Computed values

Crystal & Space group & Case & Method & Remark & Result & measured \\
\hline
ferroelectric perovskite cadmium titanate & #33 & -1.5% isotropic strain within the (010) plane & GGA-PBEsol & - & length of lattice vector a 5.336 Å; lattice parameter b 5.357 Å; unit-cell parameter c 7.535 Å; ρ$_{calc}$ 6.422 g/cc; mean nearest-neighbour (NN) spacing 1.989 Å; shortest Ti nearest-neighbour distance 1.919 Å & CdTiO3 (Pna21): a = 5.417, b = 5.348, c = 7.615 Å (diffraction, on the paper's own axes); unstrained CdTiO3 (orthorhombic, Pnma): density = 6.5 g/cm³ (298 K) \\
Sc5As4S & I4/mmm & - & r2SCAN+SOC & - & density of states within about 0.2 eV of the Fermi energy 0.227 states/eV per atom & - \\
TiZrN$_2$ & #12 & +0.8% [010] uniaxial strain & GGA-PBEsol & - & calculated VBM–CBM gap 0.00 eV & - \\
PbGeBr$_4$ & #5 & - & HSE06 hybrid DFT & - & calculated lowest direct bandgap 3.354 eV & - \\
Sc$_3$CoSn$_3$Ge$_2$ & #189 & - & GGA-PBEsol & - & density of states within about 0.2 eV of the Fermi energy 0.847 states/eV per atom & - \\
L12 Mn3Ge & Pm-3m & +0.8% biaxial strain in the (111) plane & r2SCAN meta-GGA & - & V/N 13.7 Å3/atom & - \\
TmZnSn & P63/mmc & - & r2SCAN meta-GGA & doubtful: the cells may be in different spin or electronic states, so their differences needn't come from the stated change & V/N 23.0 Å3/atom & - \\
HfTiSn$_2$S$_8$ & #156 & - & rev-vdW-DF2 & - & formation energy from the elements -1.03 eV/atom & - \\
Hf2Se3 & C2/m & - & r2SCAN+D3(BJ) & - & calculated VBM–CBM gap 0.00 eV & - \\
AuNi2InSn4 & P-3m1 & +1% biaxial strain in the (11-20) plane, other dimensions held & GGA-PBEsol & - & density of states within about 0.2 eV of the Fermi energy 0.425 states/eV per atom; E$_{strained}$ − E$_{unstrained}$ 2.548 meV per atom; average in-plane normal stress (+ tensile, − compressive) 1.914 GPa & - \\
Li$_2$MgNi$_3$H$_9$ & #164 & -3% isotropic strain within the (0001) plane & HSE06 hybrid DFT & - & calculated VBM–CBM gap 0.00 eV & - \\
Mg$_2$PtPd$_3$ & #65 & +0.75% isotropic strain within the (001) plane & HSE06 hybrid DFT & - & V/N 15.5 Å3/atom & - \\
MnCo$_2$Zn & #225 & - & PET-OMat-S (machine-learned potential) & - & formation energy from the elements -0.02 eV/atom & - \\
LuNiC$_2$ & #129 & - & r2SCAN meta-GGA & - & stiffness matrix element C33 401.5 GPa; stiffness matrix element C44 79.28 GPa; Hill-averaged Poisson ratio 0.273; isotropic aggregate V$_P$ 5.777 km s⁻¹; polycrystalline transverse sound velocity 3.230 km s⁻¹; θ$_D$ from the mean sound velocity 483.4 K & LuNiC2 (monoclinic CDW superstructure, Cm): Debye temperature = 500 K (single crystal, calorimetric, low temperature specific heat) \\
Mo2Cr2C3 & C2/m & - & r2SCAN meta-GGA & - & shortest C nearest-neighbour distance 1.951 Å; maximum distance from C to its first-shell neighbors 2.184 Å & - \\
BaNa$_2$GeSSe$_3$ & #1 & - & evGW0@r2SCAN & - & calculated VBM–CBM gap 3.66 eV & - \\